Simulation summary

In experiments on MgSiO3 (Pbca), the electronic permittivity is 2.76 (along a, 60 K, polarised infrared reflectance). In experiments on MgSiO3 (enstatite), the refractive index is 1.66 (at 589 nm, single listed value). At the PBEsol level, MgSiO$_{3}$ (magnesium metasilicate) (space group Ibam) shows an average electronic part of the relative permittivity of 2.406 and a zero-frequency electronic refractive index (directional average) of 1.551. According to PBEsol, ScCd$_{3}$AlO$_{6}$ (space group R3m) (remark: doubtful) has an average electronic part of the relative permittivity of 5.208 and a zero-frequency electronic refractive index (directional average) of 2.282. At the LDA level, Ba$_{4}$HfGe$_{3}$O$_{12}$ (space group P4/mmm) shows an average electronic part of the relative permittivity of 5.040 and a zero-frequency electronic refractive index (directional average) of 2.245. At the PBEsol level, Ba$_{2}$SeS$_{2}$ (space group Cmc2$_{1}$) shows an average electronic part of the relative permittivity of 7.213 and a zero-frequency electronic refractive index (directional average) of 2.686. According to PBEsol, Zn2Pb3Te5 (space group I-4m2) (remark: doubtful) has an average electronic part of the relative permittivity of 11.43 and a zero-frequency electronic refractive index (directional average) of 3.381. At the r2SCAN level, CdPb$_{5}$Se$_{6}$ (space group C2/m) (remark: doubtful) shows an average electronic part of the relative permittivity of 15.31 and a zero-frequency electronic refractive index (directional average) of 3.913. According to PBEsol, ordered Mg$_{0.2}$Zn$_{0.8}$Te (space group I-4) has an average electronic part of the relative permittivity of 8.225 and a zero-frequency electronic refractive index (directional average) of 2.868. At the r2SCAN level, Li$_{2}$AgPSe$_{3}$S (space group Cm) shows an average electronic part of the relative permittivity of 5.670 and a zero-frequency electronic refractive index (directional average) of 2.381. At the r2SCAN+D3(BJ) level, HfGe$_{2}$N$_{4}$ (space group I-42d) shows an average electronic part of the relative permittivity of 6.541, a zero-frequency electronic refractive index (directional average) of 2.558 and a double refraction (n$_{e}$ − n$_{o}$) of -0.071. According to AK13, Sr$_{2}$Mg$_{3}$O$_{5}$ (space group Immm) has an average electronic part of the relative permittivity of 3.198 and a zero-frequency electronic refractive index (directional average) of 1.788. At the r2SCAN level, Sr$_{2}$Ca$_{2}$SbBiO (space group I4mm) (uniaxial strain ∥ [001]: +2%) (remark: doubtful: two programs disagree under PBEsol) shows an average electronic part of the relative permittivity of 7.808 and a zero-frequency electronic refractive index (directional average) of 2.794. At the PBEsol level, Al4PAs2Sb (space group Pmm2) (remark: doubtful) shows an average electronic part of the relative permittivity of 10.05 and a zero-frequency electronic refractive index (directional average) of 3.170. At the r2SCAN level, Rb$_{2}$SrCaAs$_{2}$ (space group P-4m2) shows an average electronic part of the relative permittivity of 5.262 and a zero-frequency electronic refractive index (directional average) of 2.294. According to PBEsol, AgRhSnS$_{4}$ (space group Imma) (remark: doubtful) has an average electronic part of the relative permittivity of 11.68, a lattice thermal conductivity at 300 K, averaged over x, y and z of 4.915 W m⁻¹ K⁻¹, a mean κ$_{lat}$ of the monoisotopic crystal at T = 300 K of 4.958 W m⁻¹ K⁻¹ and a zero-frequency electronic refractive index (directional average) of 3.417. According to BLYP, NaLiMg2B2N4 (space group C222) has an average electronic part of the relative permittivity of 3.030 and a zero-frequency electronic refractive index (directional average) of 1.741. According to AM05, Ti$_{2}$N$_{2}$O (space group Cmc2$_{1}$) has an average electronic part of the relative permittivity of 6.053 and a zero-frequency electronic refractive index (directional average) of 2.460. According to PBEsol, Pb$_{6}$HgS$_{6}$Se (space group R3m) (remark: doubtful) has an average electronic part of the relative permittivity of 7.928 and a zero-frequency electronic refractive index (directional average) of 2.816. According to EV93, InCdBiBr4Cl2 (space group C2) has an average electronic part of the relative permittivity of 3.842 and a zero-frequency electronic refractive index (directional average) of 1.960. At the PBEsol level, PbMg2CdZn2Se6 (space group Cm) shows an average electronic part of the relative permittivity of 7.240 and a zero-frequency electronic refractive index (directional average) of 2.691. According to SOGGA, Mg3BAsO3 (space group P63/mmc) (remark: doubtful) has an average electronic part of the relative permittivity of 8.165 and a zero-frequency electronic refractive index (directional average) of 2.857. According to r2SCAN, Au$_{2}$ZnSiS$_{4}$ (space group I-42m) (remark: doubtful) has an average electronic part of the relative permittivity of 8.056 and a zero-frequency electronic refractive index (directional average) of 2.838. According to r2SCAN, K4InI3Br2 (space group C2/m) (+3% uniaxial strain along [010], other dimensions held) has an average electronic part of the relative permittivity of 3.132 and a zero-frequency electronic refractive index (directional average) of 1.770. According to PBEsol, Rb$_{6}$OTe$_{2}$ (space group Fm-3m) (lattice parameters set to Cs$_{6}$OTe$_{2}$ values) (remark: doubtful) has an average electronic part of the relative permittivity of 4.334 and a zero-frequency electronic refractive index (directional average) of 2.082. Experimentally, SiO2 (P41212) has an electronic permittivity of 2.2 (along c), a refractive index of 1.484 (α-cristobalite, at 589.2 nm) and a size of the birefringence of 0.003 (α-cristobalite, single crystal, average value for the natural mineral). According to r2SCAN+D3(BJ), low cristobalite (silicon(IV) oxide) has an average electronic part of the relative permittivity of 2.263, a zero-frequency electronic refractive index (directional average) of 1.504 and a double refraction (n$_{e}$ − n$_{o}$) of -0.006.